Compound	Space group	System	Functional	Calculated VBM–CBM gap [eV]	lab value
epsilon-iron monosilicide	P213, No. 198	-1% equibiaxial strain in (111)	GW (G0W0 from PBE)	0.28	unstrained FeSi (cubic, P213): band gap = 0.06 eV (approximate, below 100 K; gap closes at higher temperature)
ordered Ta0.5Nb0.5P	C2, No. 5	-0.5% equibiaxial strain in (010)	DFT (PBE)	0.00	-
NbNi2Zr	Pm, No. 6	-3.6% axial strain in the [010] direction	DFT-LDA	0.00	-
titanium orthosilicate (TiSiO4)	Cmmm, No. 65	-	GW (G0W0 from PBE)	2.79	-
Cd3Mg3S4Se2	Cm, No. 8	-	PBE0@PBE	2.10	-
ordered Sn0.25Si0.25Ge0.5O2	P2/m, No. 10	under +2.25% shear between [001] and [010]	DFT (PBE)	1.44	-
ordered CdS0.5Se0.5	P3m1, No. 156	+1% axial strain in the [0001] direction	PBE+D3(BJ)	0.72	-
Co3Pd	R-3m, No. 166	-0.75% equibiaxial strain in (0001)	WC	0.00	-
NaLi2CuHfSe4	P-42m	-	hybrid DFT (HSE06)	3.28	-
ordered Mg0.5Cd0.25Zn0.25O	P4/mmm, No. 123	-	hybrid DFT (HSE06)	1.81	-
HfZrO4	P-4m2	+2.4% biaxial strain in the (001) plane, other dimensions held	GW (G0W0 from LDA)	5.68	-
ordered Ba2Hf1.5Zr0.5O5S	P4mm, No. 99	(001) in-plane biaxial strain of +2%, no out-of-plane cell relaxation	HSE06@PBE	3.59	-
silicon carbide (SiC)	P63mc, No. 186	-	DFT (PBEsol)	1.87	SiC (hexagonal, P63mc): band gap = 3.26 eV
ordered Sc0.8Al0.2N	C2/m, No. 12	(010) in-plane biaxial strain of +2%, no out-of-plane cell relaxation	DFT (PBE)	0.31	-
GaAlBAs3	P3m1	-	MS2	0.35	-
gallium nitride (GaN)	P63/mmc, No. 194	-	RPBE	1.58	GaN (wurtzite, P63mc): band gap = 3.42 eV
SnTiO3	Imma	-	hybrid DFT (HSE06)	1.51	SnTiO3 (R-3): band gap = 1.82 eV (powder, diffuse reflectance)
Al3B5N8	Pmm2, No. 25	-	HSE06@PBE	4.14	-
AlGaO3	R-3, No. 148	-	HSE06@PBE	5.52	AlGaO3 (alloy, R-3c): band gap = 6.45 eV (film, XPS energy-loss onset)
alpha-cesium lead triiodide	Pm-3m, No. 221	-	PBE0@PBE	2.62	-
Ba2InSbO6	R-3	on the lattice of Ba2BiSbO6	HSE06@PBE	1.21	-
As2BGa2Sb	Cm, No. 8	-	PBE+D3	0.00	-
ordered In0.8Ga0.2As0.2Sb0.8	R-3m, No. 166	pressurized to 1 GPa	DFT (PBEsol)	0.00	-
ordered Sc0.5In0.5N	R-3m, No. 166	+2% equibiaxial strain in (10-10)	GW (G0W0 from PBE)	2.27	-
SrSnPb2	P4/mmm	-	DFT (r2SCAN)	0.00	-
PbSiO4	I-4m2	on the lattice of GeSiO4	PBE0@PBE	4.10	-
O13Pb4Sn2Ta2	Imm2, No. 44	-	DFT (PBEsol)	1.40	-
Ge3O8Pb5	Cm, No. 8	-	DFT-LDA	0.71	-
ordered CGe0.5Si0.5	C2/m, No. 12	pressurized to 1.5 GPa	PBE+D3	0.00	-
AuRbSe	Cmcm, No. 63	under +4.5% shear between [001] and [010]	r²SCAN+D3(BJ)	2.07	-
ordered W0.75Mo0.25S0.5Se1.5	P3m1, No. 156	-2% axial strain in the [1-100] direction	HSE06@PBE	1.09	-
IrNiPt2Si4	Pm, No. 6	ε = +3% along [001], all other strain components zero	DFT-LDA	0.00	-